DFT results

Crystal  Space group  System  Method  Remark  Result  experiment
tetragonal Ba1 O6 Pb1 Sn2  P4/mmm  +1% [001] uniaxial strain  GGA-PBEsol  doubtful  mh* (harmonic average over directions) 1.467 m_0  -
orthorhombic Co2 Hf3 Si3  Cmcm  -  PET-MAD-S 1.6 (machine-learned potential)  -  volume per atom 14.9 Å³ per atom  -
SrP2Cr2O8  P1  -  PBE+U  -  formation energy -2.71 eV atom⁻¹  -
hexagonal Mo1 N2 Ti1  P6̄m2  -  PET-OMAD-S (machine-learned potential)  -  incompressibility 253 GPa  -
tetragonal Cr1 N3 Ti1 Zr1  I4mm  -  SevenNet-0 (machine-learned potential)  -  C44 63.11 GPa; polycrystalline Poisson's ratio ν (Hill average) 0.351; polycrystalline longitudinal elastic wave velocity vl 7.821 km s⁻¹; transverse sound velocity vt of the polycrystalline aggregate 3.743 km s⁻¹; Debye characteristic temperature from elastic data 573.4 K  -
SiGa  F-43m  -  GGA-PBE  -  density of states N(E) averaged over approximately EF ± 0.2 eV 0.582 states/eV per atom; average electron speed at the Fermi level 7.635 10⁵ m/s; C11 55.82 GPa; C12 58.04 GPa; C44 0.69 GPa  -
trigonal As1 Ga1 In2 N2  P3m1  -2% [0001] uniaxial strain  GGA-PBE  -  volume per atom 18.2 Å³ per atom  -
rhombohedral Ge3 Sn1  R3m  +2% biaxial strain parallel to (112̄0), zero out-of-plane strain  PET-MAD-S 1.6 (machine-learned potential)  -  energy relative to the unstrained structure 8.155 meV atom⁻¹; average in-plane stress (σxx + σyy)/2 (tensile > 0) 2.392 GPa  -
diamond-cubic Ge  Fd3̄m  -  r²SCAN  -  volume per atom 22.9 Å³ per atom  volume = 22.63 Å³/atom (diffraction)
Au3SbBi2  P3m1  -  WC  -  density of states N(E) averaged over approximately EF ± 0.2 eV 0.578 states/eV per atom  -
HgPbS2  P-6m2  -  rev-vdW-DF2  -  calculated density 6.023 g/cm^3; ⟨dNN⟩ 2.602 Å; length of lattice vector a 4.180 Å; c-axis length 17.20 Å; average distance from the Pb site to its 3 nearest neighbors 2.739 Å  -
orthorhombic Ge1 O8 Si3  Fmm2  external pressure of 3 GPa  r²SCAN  doubtful  mh* (harmonic average over directions) 1.629 m_0  -
rhombohedral Bi1 Ga1 Mn2 Pt2  R3m  ferromagnetic (101̄0) planes stacked antiferromagnetically  GGA-PBE  -  calculated energy band gap 0.00 eV  -
hexagonal Ag1 La1 Ni1  P6̄m2  -  PET-OMat-S (machine-learned potential)  -  formation energy -0.22 eV atom⁻¹  -
SnWO5  Cm  -  GGA-PBEsol  doubtful  mh* (harmonic average over directions) 5.515 m_0  -
nitratine (NaNO3)  R-3c  -2% biaxial strain in the (0001) plane  GGA-PBE  -  calculated energy band gap 2.93 eV  -